r2SCAN+D3(BJ) run on Sc3VO4Br4 in Fmm2, at 1.5 GPa finished: calculated bandgap energy = 1.12 eV
r2SCAN+D3(BJ)-ATM run on ordered Ba0.25Ca0.75O in Pm-3m finished: calculated bandgap energy = 2.71 eV
PBEsol+D3(BJ)+SOC run on SnZnRb2Te4 in I-42m finished: calculated bandgap energy = 0.53 eV
PBEsol+D3(BJ) run on HgGaAlS3Se in P1 finished: calculated bandgap energy = 1.79 eV
r2SCAN run on MgSe in R3m, +3% strain along [1-100], no Poisson relaxation finished: calculated bandgap energy = 3.15 eV; vs experiment: unstrained MgSe (zinc blende, F-43m): band gap = 4.05 eV (300 K)
HSE06 run on PtB in C2/m finished: calculated bandgap energy = 0.00 eV
HSE12 run on HgAg2Se4 in I4_1/a finished: calculated bandgap energy = 0.58 eV
HSE06 run on Ca2TeH2 in I4/mmm finished: calculated bandgap energy = 1.87 eV
GW (G₀W₀@r2SCAN) run on SrC2 in C2/m, in the CaC2 lattice finished: calculated bandgap energy = 3.67 eV
optB88-vdW run on ordered In0.2Al0.8Sb in R3m finished: calculated bandgap energy = 0.74 eV
HSE06 run on Ni6BSi2 in P-62m finished: calculated bandgap energy = 0.00 eV
PBEsol+D3(BJ) run on Ag2CaGeS4 in I222 (remark: doubtful: the gap is so narrow that the bands may be crossed or inverted) finished: calculated bandgap energy = 0.13 eV
M11 run on Zn2CdS2Se in Imm2 finished: calculated bandgap energy = 7.14 eV
BEEF-vdW run on ZrAl2N2 in C2/m finished: calculated bandgap energy = 0.00 eV
HISS run on SiSn in P3m1, +1.2% biaxial strain in the (10-10) plane finished: calculated bandgap energy = 0.00 eV
GW (G₀W₀@r2SCAN) run on AlZn2AgSe3S in Cm finished: calculated bandgap energy = 2.61 eV
HSE06 run on 4H-SiC in P6_3mc, (11-20)-plane biaxial strain: -1% finished: calculated bandgap energy = 3.10 eV; vs experiment: unstrained SiC (4H, P63mc): band gap = 3.2 eV (indirect)
HSE06 run on InSc2LuN in P4/mmm finished: calculated bandgap energy = 0.00 eV
HSE06 run on Ca3AgMg2 in P4/mmm finished: calculated bandgap energy = 0.00 eV
r2SCANh run on low-pressure Mg3BN3, (0001)-plane biaxial strain: +0.75% finished: calculated bandgap energy = 2.42 eV
AM05 run on V2SrBa2O8 in R-3m finished: calculated bandgap energy = 3.71 eV
HSE06 run on CdNaRb2F6 in Fm-3m finished: calculated bandgap energy = 0.00 eV
HSE06 run on SnZrBa2O6 in Fm-3m, at a pressure of 2 GPa finished: calculated bandgap energy = 6.09 eV; vs experiment: BaZr0.5Sn0.5O3 (alloy, Pm-3m) at ambient pressure: band gap = 4.2 eV (UV-vis diffuse reflectance at room temperature)
HSE06 run on AlZr2Y in P4/mmm, in the ScZr2Al lattice finished: calculated bandgap energy = 0.00 eV
HSE06 run on CdIn2S4 in I-42m, +4.5% shear strain between [001] and [100] finished: calculated bandgap energy = 2.31 eV; vs experiment: unstrained CdIn2S4 (spinel, Fd-3m): band gap = 2.28 eV (300 K, indirect, allowed, optical)
LDA run on ordered Mg0.5Cd0.5Se0.25Te0.75 in Amm2 finished: calculated bandgap energy = 0.96 eV
HSE06+D3(BJ) run on HfZr2S2Se4 in P3m1 finished: calculated bandgap energy = 0.80 eV
CAM-B3LYP run on MgSr2BaSi2O8 in P-3m1 finished: calculated bandgap energy = 9.93 eV
HSE06 run on TiAs in P4/nmm finished: calculated bandgap energy = 0.00 eV; vs experiment: TiAs (P63/mmc): band gap = 0 eV (metallic, no gap)
DD-r2SCANH run on Ca3BeN2O in P4/mmm finished: calculated bandgap energy = 2.92 eV
r2SCAN-L run on NbNa3Se4 in I-43m finished: calculated bandgap energy = 1.43 eV
HSE06 run on CuAu-ordered CuInS2 in P-4m2 finished: calculated bandgap energy = 1.17 eV; vs experiment: CuInS2 (phase not stated): band gap = 1.45 eV (photocathode material)